Simulation summary

compound; space group; case; functional; result; experiment
zinc-blende ZnTe; -; -; PW91; me* 0.08 m_e; electron mass = 0.122 m_e (cubic)
orthorhombic Ru4YLaSi4; Cmmm, No. 65; -; DFT (PBEsol); "DOS near EF (about ±0.4 eV) 0.506 states/eV per atom; GH 80.65 GPa; isotropic Young's modulus in the Voigt–Reuss–Hill (VRH) scheme 205.5 GPa; highest phonon frequency at q = 0 for the cell used in the calculation 401.5 cm-1; energy of mixing ΔE_mix (reference states: LaRu2Si2 and YRu2Si2, both in space group I4/mmm) 8.021 meV per atom; VRH Poisson's ratio 0.274"; -
rock-salt PbSe; Fm-3m, No. 225; under uniaxial strain of +3% in the [001] direction; PET-OMat-S (machine-learned potential); atomic volume 31 Å^3/atom; unstrained PbSe (Fm-3m): volume = 28.67 Å³/atom (298 K, diffraction)
wurtzite CdS; P63mc; -; DFT (PBEsol); Debye temperature ΘD from the average sound velocity 217.8 K; Debye temperature = 215 K (hexagonal)